Simulation summary

[GGA-PBE] ZnMn3F8 (space group P-42m, #111): calculated band gap = 2.1 eV
[HSE06@PBE] spinel In2ZnO4, (001) biaxial strain, ε = +0.5%: calculated band gap = 2.6 eV
[r²SCAN] ZrNCl, sheet, -1.5% uniaxial strain in its plane, at right angles to a shortest lattice vector: calculated band gap = 2.2 eV
[LDA] As2Se3 (space group C2/m, #12), (100) biaxial strain, ε = +2% (remark: doubtful): calculated band gap = 0.3 eV; vs measured: unstrained As2Se3 (amorphous): optical gap 1.76 eV (300 K, liquid quenched)
[LDA] CuSO4 (space group F-43m, #216): calculated band gap = 0.0 eV
[GW (G0W0 from LDA)] Sr2KAsCl2 (space group P-6m2, #187): calculated band gap = 0.9 eV
[GGA-PBE] Ga2PAs (space group Pm, #6), (010) biaxial strain, ε = -1.2%: calculated band gap = 0.8 eV; vs measured: unstrained Ga2PAs (alloy, F-43m): band gap 2.0 eV (300 K)
[r²SCAN] Al3GaO6 (space group R-3, #148), 50% unlike-species pairs, R-3 ordering: calculated band gap = 5.7 eV; vs measured: Al3GaO6 (alloy, R-3c): band gap 7.88 eV (film, XPS energy-loss onset)
[LDA] CaZrCo4Si4 (space group C2/m): calculated band gap = 0.0 eV
[HSE06] MnScO3 (space group R-3c, #167): calculated band gap = 0.0 eV
[HSE03] In2GaP2Bi (space group P3m1, #156): calculated band gap = 0.0 eV
[rVV10] Hf2Sb (space group P4/nmm, #129): calculated band gap = 0.0 eV
[HSE06@PBE] Zn2MgO3 (space group Cm, #8), under uniaxial strain of +1% in the [010] direction: calculated band gap = 3.1 eV; vs measured: Zn2MgO3 (alloy, P63mc): band gap 3.99 eV (film, optical transmission)
[r²SCAN] ScInN2 (space group P-4m2, #115), (001) biaxial strain, ε = +0.5%: calculated band gap = 1.7 eV
[HSE06] CrOCl, atomically thin sheet, isotropic in-plane strain of +1.6%: calculated band gap = 3.4 eV
[r²SCAN] δ2-MoN, under uniaxial strain of -1.2% in the [0001] direction: calculated band gap = 0.0 eV; vs measured: unstrained MoN (hexagonal, ordered, P63mc): band gap 0 eV (a metal, no gap)
[HSE06@PBE] wurtzite ZnS, (0001) biaxial strain, ε = -0.8%: calculated band gap = 3.5 eV; vs measured: unstrained ZnS (2H, P63mc): band gap 3.91 eV (2 K, gap at Gamma)
[B3LYP] Ge4SSe3 (space group Pm, #6): calculated band gap = 1.9 eV; vs measured: GeS0.25Se0.75 (alloy, Pnma): band gap 1.27 eV (nanostructure, diffuse reflectance)
[PBE0@PBE] BO2N, atomically thin sheet, uniaxial strain ε_yy = +1%, y in-plane and ⊥ shortest lattice vector: calculated band gap = 3.2 eV
[GGA-PBEsol] AuRuMoTi (space group F-43m, #216), P = 2 GPa: calculated band gap = 0.0 eV
[GGA-PBE] Zr2PbCGe2 (space group I-4m2, #119), constrained to the SnZr2CGe2 lattice: calculated band gap = 0.0 eV
[LDA] Pb2P2O7 (space group P2_1/c, #14), (001) biaxial strain, ε = +4.5%: calculated band gap = 3.8 eV
[LAK] Pb2Si3C3Sn2 (space group R3m, #160), constrained to the Ge2Si3C3Sn2 lattice: calculated band gap = 0.0 eV
[HSE06@PBE] GeSi5C6 (space group Cm, #8), constrained to the PbSi5C6 lattice: calculated band gap = 2.3 eV
[GGA-PBEsol] zinc-blende GaSb (space group F-43m, #216), (001) biaxial strain, ε = +1.5%: calculated band gap = 0.0 eV; vs measured: unstrained GaSb (zincblende, F-43m): band gap 0.75 eV (300 K, direct)
[r²SCAN] PdSb4 (space group Ccce): calculated band gap = 0.0 eV
[GGA-PBEsol] Sr2ZrTiO6 (space group I4/m): calculated band gap = 2.7 eV
[HSE06@PBE] sinoite (Si2N2O), under uniaxial strain of +2% in the [100] direction: calculated band gap = 6.2 eV
[GW (G0W0 from PBE)] sphalerite ZnSe, +2% biaxial strain parallel to (001), zero out-of-plane strain: calculated band gap = 2.1 eV; vs measured: unstrained ZnSe (F-43m): band gap 2.67 eV (300 K, direct)
[GW (G0W0 from PBEsol)] TiHfO4 (space group I-4m2, #119): calculated band gap = 4.1 eV; vs measured: TiHfO4 (orthorhombic, Pbcn): optical gap 3.42 eV (nanostructure, nanocrystalline sputtered film, allowed indirect transition, optical transmission)
[r²SCAN0] CdZnTe2 (space group P-4m2): calculated band gap = 2.8 eV
[PW91] SiTa (space group I-4m2, #119), constrained to the SiGa lattice: calculated band gap = 0.0 eV